First-principles data

compound & symmetry & system & theory & remark & result & experiment \\
\hline
BaCaHf2O6 & #6 & - & PBEsol & - & lattice constant a 4.163 Å; length of lattice vector b 5.818 Å; unit-cell edge length c 5.816 Å; mass density 7.431 g/cc; ⟨d$_{NN}$⟩ 2.145 Å; lattice angle β of the conventional cell 90.62 deg & - \\
monoclinic Zn$_{4}$S$_{3}$Se & Pm, No. 6 & - & r2SCAN & - & lattice constant a 9.450 Å; length of lattice vector b 3.860 Å; unit-cell edge length c 9.455 Å; mass density 4.462 g/cc; ⟨d$_{NN}$⟩ 2.346 Å; lattice angle β of the conventional cell 109.5 deg & - \\
trigonal Mo$_{2}$S$_{3}$Te & P3m1, No. 156 & - & PBE+D3(BJ) & - & lattice constant a 3.230 Å; unit-cell edge length c 12.46 Å; mass density 6.131 g/cc; ⟨d$_{NN}$⟩ 2.458 Å; shortest S–X distance (X in the first shell) 2.397 Å; d$_{max}$ from S to its first coordination shell 2.420 Å & - \\
lucabindiite (KAs$_{4}$O$_{6}$Cl) & - & - & PBE & - & lattice constant a 5.338 Å; unit-cell edge length c 9.218 Å; mass density 3.432 g/cc; ⟨d$_{NN}$⟩ 2.097 Å & a = 5.252, c = 8.88 Å (X-ray diffraction) \\
rhombohedral Co$_{4}$Gd$_{13}$Mg$_{7}$ & R3m, No. 160 & - & PBE+U & - & lattice constant a 9.582 Å; unit-cell edge length c 23.69 Å & - \\
rhombohedral SnGe$_{6}$Si & R3m, No. 160 & (11$\bar{2}$0) plane strained biaxially by +1% & PBEsol & - & lattice constant a 4.098 Å; unit-cell edge length c 40.27 Å; mass density 4.992 g/cc; ⟨d$_{NN}$⟩ 2.470 Å; shortest Sn–X distance (X in the first shell) 2.545 Å; d$_{max}$ from Sn to its first coordination shell 2.664 Å & - \\
trigonal Ir$_{3}$PdSi$_{2}$ & P$\bar{3}$m1, No. 164 & pressurized to 3 GPa & PBE & - & lattice constant a 4.164 Å; unit-cell edge length c 5.564 Å; mass density 14.70 g/cc; ⟨d$_{NN}$⟩ 2.518 Å; mean distance between the Ir site and its first-shell neighbors 2.703 Å & - \\
InAl3O6 & R3 & - & PBEsol & - & lattice constant a 4.965 Å; unit-cell edge length c 13.32 Å; mass density 5.111 g/cc; ⟨d$_{NN}$⟩ 1.898 Å; shortest O–X distance (X in the first shell) 1.867 Å; d$_{max}$ from O to its first coordination shell 2.066 Å & - \\
tetragonal NaInO & P4/mmm, No. 123 & - & PBE & - & lattice constant a 3.417 Å; unit-cell edge length c 4.511 Å; mass density 4.848 g/cc; ⟨d$_{NN}$⟩ 2.309 Å & - \\
hcp Pt & - & - & r2SCAN & - & lattice constant a 2.737 Å; unit-cell edge length c 4.762 Å; mass density 20.97 g/cc; ⟨d$_{NN}$⟩ 2.737 Å; minimum Pt–neighbor distance d$_{min}$ 2.737 Å & Pt (fcc, Fm-3m): density 21.4 g/cm³ (293 K) \\
rock-salt HfN & Fm-3m & - & PBE & - & lattice constant a 4.549 Å; mass density 13.59 g/cc; ⟨d$_{NN}$⟩ 2.274 Å; minimum Hf–neighbor distance d$_{min}$ 2.274 Å & a = 4.518 Å (fcc), density 14 g/cm³ \\
rhombohedral HgMgS$_{2}$ & R3m, No. 160 & (0001) plane strained biaxially by -3.6% & PBEsol & - & lattice constant a 3.949 Å; unit-cell edge length c 20.46 Å; mass density 5.210 g/cc; ⟨d$_{NN}$⟩ 2.445 Å; shortest S–X distance (X in the first shell) 2.423 Å; d$_{max}$ from S to its first coordination shell 2.517 Å & - \\
orthorhombic Au$_{7}$GdCs$_{2}$ & Cmcm, No. 63 & - & PBE+U & - & lattice constant a 4.788 Å; length of lattice vector b 11.47 Å; unit-cell edge length c 20.73 Å & - \\
Bi2Se & I41/amd & +1.5% uniaxial strain along [001] & PBEsol & - & lattice constant a 8.125 Å; unit-cell edge length c 5.706 Å; mass density 8.762 g/cc; ⟨d$_{NN}$⟩ 2.950 Å; shortest Bi–X distance (X in the first shell) 2.950 Å; d$_{max}$ from Bi to its first coordination shell 3.207 Å & - \\
orthorhombic RbCs$_{3}$F$_{4}$ & Cmmm, No. 65 & uniaxially strained by +1.5% along [100] & PBE & - & lattice constant a 8.665 Å; length of lattice vector b 12.04 Å; unit-cell edge length c 4.232 Å; mass density 4.215 g/cc; ⟨d$_{NN}$⟩ 2.986 Å; shortest Rb–X distance (X in the first shell) 2.951 Å & - \\
cubic In$_{2}$NaSr & Fm$\bar{3}$m, No. 225 & - & PBE & - & lattice constant a 7.882 Å; mass density 4.615 g/cc; ⟨d$_{NN}$⟩ 3.413 Å; shortest In–X distance (X in the first shell) 3.413 Å; d$_{max}$ from In to its first coordination shell 3.413 Å & - \\
W2Se3S & Cm & +1.5% biaxial strain in the (100) plane & PBE+D3(BJ) & - & lattice constant a 12.67 Å; length of lattice vector b 3.302 Å; unit-cell edge length c 5.714 Å; mass density 8.942 g/cc; ⟨d$_{NN}$⟩ 2.479 Å; shortest Se–X distance (X in the first shell) 2.538 Å & - \\
Cu3Au-type Ni$_{3}$Mn & - & (111) plane strained biaxially by +0.5% & PBEsol & - & lattice constant a 3.513 Å; mass density 8.848 g/cc; ⟨d$_{NN}$⟩ 2.478 Å; shortest Ni–X distance (X in the first shell) 2.478 Å; d$_{max}$ from Ni to its first coordination shell 2.490 Å; out-of-plane strain ε$_{⊥}$ for the (111) orientation -0.264 % & unstrained Ni3Mn (Pm-3m): a = 3.59 Å (295 K) \\
orthorhombic MoNb$_{5}$N$_{6}$ & Amm2, No. 38 & - & PBE & - & lattice constant a 5.563 Å; length of lattice vector b 2.968 Å; unit-cell edge length c 15.42 Å; mass density 8.407 g/cc; ⟨d$_{NN}$⟩ 2.195 Å; shortest Nb–X distance (X in the first shell) 2.192 Å & - \\
MnCoAs & Pmm2 & - & PBEsol & - & lattice constant a 3.521 Å; length of lattice vector b 3.541 Å; unit-cell edge length c 5.949 Å; mass density 8.454 g/cc; ⟨d$_{NN}$⟩ 2.335 Å & - \\
trigonal SnSiC$_{2}$ & P3m1, No. 156 & - & PBEsol & - & lattice constant a 3.320 Å; unit-cell edge length c 10.95 Å; mass density 5.426 g/cc; ⟨d$_{NN}$⟩ 1.973 Å & - \\
rhombohedral Fe$_{2}$BiTiO$_{6}$ & R3, No. 146 & - & PBEsol & - & lattice constant a 5.270 Å; unit-cell edge length c 14.06 Å; mass density 6.845 g/cc; ⟨d$_{NN}$⟩ 1.984 Å; shortest Ti–X distance (X in the first shell) 1.936 Å; d$_{max}$ from Ti to its first coordination shell 2.049 Å & - \\
rhombohedral CrTiC$_{2}$ & R$\bar{3}$m, No. 166 & - & PBE & doubtful & lattice constant a 2.960 Å; unit-cell edge length c 14.57 Å; mass density 5.582 g/cc; ⟨d$_{NN}$⟩ 2.079 Å & - \\
tetragonal MoZrTe$_{8}$ & P422, No. 89 & - & PBE & - & lattice constant a 6.567 Å; unit-cell edge length c 7.028 Å; mass density 6.619 g/cc; ⟨d$_{NN}$⟩ 2.869 Å & - \\